With DFT-PBEsol, we obtain for MnNbSi [P-62m, No. 189] ((0001) plane strained biaxially by -3%) a relative change in the (0001) interplanar spacing of 4.887 %. Calculations on PtRu3SiGe3 [Pm] with SevenNet-l3i5 (machine-learned potential) yield a modulus of rigidity (Hill average) of 51.19 GPa and an E_Hill of 139.9 GPa. With DFT-r2SCAN, we obtain for TaMnBa3O7 [Aea2, No. 41] a highest spin moment of any atom of 3.780 μ_B. With DFT-PBE, we obtain for ordered W0.6Mo0.4 [Fmmm, No. 69] ((100) plane strained biaxially by -1.2%) a computed band gap E_g of 0.00 eV. With DFT-PBE, we obtain for a sheet of MoSe2 (remark: without LO-TO splitting) a highest optical phonon frequency at Γ of 343 cm⁻¹. Calculations on YSc2N3 [P-3m1, No. 164] with DFT-PBE (remark: doubtful: it includes the strain energy of another functional's geometry) yield an E_f of -1.80 eV/atom. With PBE+D3(BJ), we obtain for VHfS4 [P-6m2, No. 187] ((0001)-layered antiferromagnetic order) a length of lattice vector a of 3.341 Å, a cell parameter along the c axis of 11.76 Å, a crystal density of 5.225 g/cm3 and a mean nearest-neighbor separation of 2.456 Å. Calculations on VMoTa2C4 [C2/m, No. 12] ((001) plane strained biaxially by -1%) with PW91 yield a DOS within ~0.2 eV of E_F of 0.369 states/eV per atom. Calculations on Al2Mn2Li2O7 [P-31c, No. 163] with DFT-r2SCAN yield a magnetization M of 0.61 μB per atom. Calculations on tetragonal Fe2As ((001) plane strained biaxially by +0.75%) with PET-OMat-S (machine-learned potential) yield a strain-induced change in total energy of 0.727 meV per atom and an avg. in-plane stress (+ = tension) of 1.152 GPa. With SevenNet-l3i5 (machine-learned potential), we obtain for NbTiC2 [P4/mmm, No. 123] ((001) plane strained biaxially by +1.5%) a strain-induced change in total energy of 10.19 meV per atom and an avg. in-plane stress (+ = tension) of 9.689 GPa. Calculations on Pb3F5I [Cmc21] (at 4.5 GPa) with DFT-HSE06 yield a computed E_g^dir of 4.504 eV. With DFT (LDA), we obtain for As2Sb2Se3Te3 [C2/m, No. 12] a cell volume per atom of 27.5 Å^3/atom. Calculations on rock-salt SrTe [Fm-3m] (-2.4% uniaxial strain along [001]) with DFT-PBE yield a min. optical phonon freq. at Γ (imag. as negative) of 106.5 cm⁻¹, a one-third of the trace of the high-frequency dielectric tensor of 6.003, a mean long-wavelength refractive index of 2.450 and a birefringence n_∥ − n_⊥ relative to the optic axis of 0.018. Measurements on unstrained SrTe (Fm-3m) find a refractive index of 2.408 (at 589 nm). Calculations on HgBeS2 [P3m1] with revPBE yield a computed E_g^dir of 0.915 eV. Calculations on ilmenite TiCoO3 ((10-10) plane strained biaxially by -3%) with DFT-PBE yield a highest spin moment of any atom of 2.409 μ_B, a strain-induced change in total energy of 15.09 meV per atom and an avg. in-plane stress (+ = tension) of -7.794 GPa. Experiment gives TiCoO3 (R-3) an ordered moment of 3.08 μB (for Co, at 1.5 K, by neutron diffraction, on a powder).